* CuGe2As3 (Imm2), (010) surface plane, 5.9 Å thick film: DFT-HSE06 calculated energy band gap 0.0 eV
* Sc5Au4In (P4/mmm): DFT-HSE06 calculated energy band gap 0.0 eV
* Sc2ZrCoCu2Al3 (Amm2), (010) surface plane, 11.3 Å thick film: DFT-HSE06 calculated energy band gap 0.0 eV
* NbW, film with its surfaces parallel to the (111) planes, around 7 Å in thickness: DFT (LDA) calculated energy band gap 0.0 eV
* IrCo5Ni (I4mm): DFT-HSE06 calculated energy band gap 0.0 eV
* In2Au4BiSb (Amm2): DFT-HSE06 calculated energy band gap 0.0 eV
* CdS (P4_2/mnm), (100) surface plane, 10.6 Å thick film: optB88-vdW calculated energy band gap 1.5 eV; vs expt.: bulk CdS (P63mc): band gap 2.45 eV (298 K)
* RhPd, film with its surfaces parallel to the (11-20) planes, roughly 10 Å in thickness, outermost Pd sites occupied by Pt: DFT-HSE06 calculated energy band gap 0.0 eV
* CoB (Pnma): DFT (LDA) calculated energy band gap 0.0 eV; vs expt.: band gap 0 eV (a metal, no gap)
* La2Pd2SiAs (P-6m2), (11-20) surface plane, 8.6 Å thick film: DFT-HSE06 calculated energy band gap 0.0 eV
* Pd5AuAl6 (P2/m), (001) surface, 6.5 Å film: HSEsol calculated energy band gap 0.0 eV
* Sc3PdGa2 (P4/mmm), (101) surface plane, 9.4 Å thick film: DFT-HSE06 calculated energy band gap 0.0 eV
* RhIn2 (P-62m): HISS calculated energy band gap 0.0 eV
* YPdNiIn (F-43m), (110) surface plane, 7.0 Å thick film: DFT-HSE06 calculated energy band gap 0.0 eV
* Co6PdNi (P3m1), (11-20) surface, 3.8 Å film: HSEsol calculated energy band gap 0.0 eV
* AuAg3 (C2/m), (010) surface plane, 7.2 Å thick film: DFT-PBEsol calculated energy band gap 0.0 eV
* SbBO3 (P-1): HSE06+D3(BJ) calculated energy band gap 4.1 eV
* Hf3C2 (R-3m), (11-20) surface, 9.8 Å film: DFT-HSE06 calculated energy band gap 0.0 eV
* ZnAs2 (P21/c), (001) surface, 11.7 Å film: HSE12 calculated energy band gap 0.9 eV; vs expt.: bulk ZnAs2 (monoclinic, P21/c): band gap 1.05 eV (exciton optical spectroscopy)
* Heusler ZrNi2In, (110) surface plane, 8.8 Å thick film: DFT-r2SCAN calculated energy band gap 0.0 eV
* BaMgSnAs2 (Cmc2_1): DFT-HSE06 calculated energy band gap 0.0 eV
* NdTeCl (P4/nmm): SCAN+rVV10 calculated energy band gap 0.3 eV
* PbSn2ZnSe3S (P1): sX-LDA calculated energy band gap 0.8 eV
* demicheleite-(Cl) (BiSCl) (Pnma): HSE06@PBE calculated energy band gap 2.5 eV; vs expt.: band gap 1.89 eV (experimental value quoted from Springer Materials)